alpha-quartz GeO2 in P3_221, V_Ge× defect, 27-atom supercell, Ge-rich conditions
functional: r²SCAN
remark: doubtful: it includes the strain energy of another functional's geometry
formation energy E_f: 11.99 eV

WSSe in R3m, 2D slab, 1L nanosheet
functional: LDA
remark: doubtful
electron affinity (EA): 3.71 eV

Li2AgSn in F-43m, (110) surface, 7.0 Å film
functional: r2SCAN+rVV10
remark: doubtful: it includes the strain energy of another functional's geometry
specific surface energy: 0.90 J/m^2

ordered SnSe1.25S0.75 in Cm
functional: PBE+D3(BJ)
average interlayer distance d: 5.948 angstrom

TiAsCl, neutral Cl vacancy in a sheet, 36-atom cell
functional: HSEsol
theoretical widest gap in the density of states around E_F: 0.694 eV
theoretical energy gap between occupied and unoccupied states: 0.510 eV
max. atomic spin moment m_s: 0.077 μB

MgCuO2 in P21/m, N substituting for O (site 4 of 4), 12.5% N
functional: LDA
remark: doubtful: a missing or small moment may come from starting with too little spin, or none
M_tot per cell: 0.000 μB
max. atomic spin moment m_s: 0.000 μB

Ba2FeNbO6 in P4/mmm
functional: r2SCAN+rVV10
remark: not the ground state
electronic density of states near the Fermi level (within about 0.4 eV): 0.114 states/eV per atom
spin polarization near the Fermi level: -36.71 %
max. atomic spin moment m_s: 3.770 μB

YTiSi in P4/nmm, neutral Ti vacancy, 24-atom cell, from the pure elements
functional: r²SCAN
remark: doubtful: it includes the strain energy of another functional's geometry
formation energy E_f: 2.75 eV

ordered Sn0.25Si0.75 in P-4m2, Ga_Sn defect, 1-in-8 replacement
functional: r²SCAN
substitution energy E_sub: -0.10 eV

Bi2O2S in Fmmm, V_S× defect, 25-atom cell, chemical potentials of the pure elements
functional: GGA-PBEsol
formation energy E_f: 2.73 eV

WGeSi in Fmm2, Ge_Si× defect (next to 3 Ge, 2 Si and 5 W), 27-atom cell, chemical potentials of the pure elements
functional: GGA-PBE
formation energy E_f: 0.57 eV

InNi2La2 (101) in P4/mbm, 3.5 Å thick layer
functional: GGA-PBE
theoretical VBM–CBM gap: 0.00 eV
experiment: bulk InNi2La2 (P4/mbm): band gap 0 eV (a metal, no gap)

Al9Nb3Ti4 in P4/mmm
functional: LAK
electronic density of states near the Fermi level (within about 0.4 eV): 0.553 states/eV per atom

HfSnS4 in P2/m, Nb substituting for Hf, under +1.5% of biaxial strain in the (100) plane ({0001} on the underlying hexagonal axes), 1 in 4
functional: r²SCAN
theoretical energy gap between occupied and unoccupied states: 0.000 eV

nickeline (NiAs), (11-20) facet, 3.6 Å thick layer
functional: GGA-PBEsol
electronic density of states near the Fermi level (within about 0.4 eV): 0.513 states/eV per atom

NbTaO5 in P1, Mo_Nb defect, 1-in-4 replacement
functional: GGA-PBE
unit-cell parameter a: 3.869 angstrom
cell length b: 3.953 angstrom
cell length c: 6.770 angstrom
avg. dopant–NN distance (6 neighbors): 1.988 angstrom
change in average atomic volume: -0.289 %

VTaTeSe7 in P1
functional: GGA-PBE
electronic density of states near the Fermi level (within about 0.4 eV): 0.317 states/eV per atom
spin polarization near the Fermi level: 5.08 %
max. atomic spin moment m_s: 0.454 μB
mixing energy relative to TaVTe8 and TaVSe8 in the P422 structure: 0.283 meV atom⁻¹

NiCu4Al5 in Cm, (010) surface, 6.1 Å film
functional: GGA-PBE
remark: doubtful
electronic density of states near the Fermi level (within about 0.2 eV): 0.492 states/eV per atom

ordered W0.5Mo0.5Si2, (100)-oriented film, ~9 Å slab cut parallel to {110} of the tetragonal parent structure, with Ta occupying the outermost Mo sites
functional: GGA-PBEsol
work function Φ: 4.20 eV

BiSbSeTe2 in C2/m, 2D slab, layer count 2
functional: HSE06@PBE
ionization potential: 4.99 eV

PtSiS in P213, (001) surface, 5.8 Å film
functional: HSE06@PBE
theoretical VBM–CBM gap: 1.49 eV

ordered In0.25Ga0.75Se0.5S0.5 in P3m1, Se_S× defect (next to 3 In), 32-atom cell, chemical potentials of the pure elements
functional: PBE+D3
remark: doubtful: it includes the strain energy of another functional's geometry
formation energy E_f: 0.43 eV

ordered In0.8Ga0.2Sb (100) in I-4m2, 9.3 Å thick layer
functional: GGA-PBE
ionization potential: 4.54 eV

Sc2AlN3 in Immm
functional: AM05
remark: doubtful: it includes the strain energy of another functional's geometry
formation energy per atom: -1.62 eV per atom

MoTaN2 in P-3m1
functional: PET-OMAD-S (machine-learned potential)
lowest zone-center optical phonon frequency (negative if imaginary): 156.8 cm⁻¹

zinc blende AlAs, Si_As defect, 1-in-27 replacement
functional: MACE-MPA-0+D3(BJ) (machine-learned potential)
substitution energy E_sub: 1.75 eV

ZnGeN2 in P3m1
functional: HSE06
theoretical E_g^dir: 0.287 eV
experiment: ZnGeN2 (orthorhombic, Pna21): band gap 3.3 eV

Hf6CoNi3Si6 in Cm
functional: LDA
remark: doubtful: it includes the strain energy of another functional's geometry
mixing energy relative to Hf3Co2Si3 and Hf3Ni2Si3 in the Cmcm structure: 1.806 meV atom⁻¹

bcc Cr (001), 4.2 Å thick layer
functional: vdW-DF2
remark: doubtful
work function Φ: 3.62 eV
experiment: Cr (Im-3m): work function 4.6 eV (clean surface)

RuNiAl2 in P4/mmm, (110) surface, 10.5 Å film
functional: GGA-PBE
remark: doubtful: it includes the strain energy of another functional's geometry
specific surface energy: 1.95 J/m^2

BN in P-6m2, sheet, 2 layers
functional: rev-vdW-DF2
remark: without LO-TO splitting
highest Γ-point phonon frequency: 1344 cm⁻¹

Ti2NiSn in Ama2, (100) surface, 6.8 Å film
functional: PW91
remark: doubtful
DOS(E_F): 1.245 states/eV per atom